Calculated properties

We ran SevenNet-l3i5 (machine-learned potential) on WSe3O12 (space group R-3) and found that its transverse speed of sound in a polycrystal is 4.210 km/s and its elastic Debye temperature is 624.7 K.

We ran r²SCAN+D3(BJ) on BaSrRhO3 (barium strontium rhodium oxide) (space group C2/m) and found that its density of states within about 0.4 eV of the Fermi level is 0.374 states/eV per atom.

We ran LDA on Mg8SiSn3 (space group Pm-3m) and found that its theoretical gap between filled and empty levels is 0.105 eV.

We ran PBEsol on a (10-10) slab of TiRu3Al2 intermetallic (space group P-3m1) (11.1 Å thick layer) and found that its work function is 4.48 eV.

We ran r2SCAN on CaZn11 intermetallic (space group I4_1/amd) and found that its lattice constant a is 10.50 Å and its lattice constant c is 6.738 Å. In experiments on CaZn11 (I41/amd), a = 10.699, c = 6.83 Å (quoted from Pearson's crystal database).

We ran HSE06 on Zn on the Li site (ZnLi) in hexagonal lithium manganese borate (1/6 substitution) (remark: not the ground state; doubtful: it includes the strain energy of another functional's geometry) and found that its substitution energy is 4.25 eV.

When a neutral Zn interstitial in SrZnB2O5 (space group C2) (27-atom cell, from the pure elements) is calculated with TM (remark: doubtful: it includes the strain energy of another functional's geometry), the formation energy is 2.31 eV.

When a (010) slab of potassium hexafluoroarsenate(V) (space group C2/m) (11.5 Å thick layer) is calculated with r2SCAN, the ionization potential is 9.95 eV.

When a (11-20) slab of DyCd2 intermetallic (space group P6/mmm) (4.9 Å thick layer) is calculated with PBEsol, the net magnetic moment is 1.63 μB per atom.

We ran PET-OMat-S (machine-learned potential) on a (010) slab of VW2Si6 (vanadium tungsten silicide) (space group Immm) (7.8 Å thick layer) and found that its surface energy is 2.25 J/m².

We ran r2SCAN on IrNi6Cu5 intermetallic (space group Immm) and found that its density of states within about 0.4 eV of the Fermi level is 0.974 states/eV per atom, its spin polarisation near the Fermi level is -42.23 % and its largest spin moment on one atom is 0.645 μB.

When Sn4SiCGe4 (space group P1) is calculated with WC (remark: doubtful: it includes the strain energy of another functional's geometry), the formation energy is 0.21 eV per atom.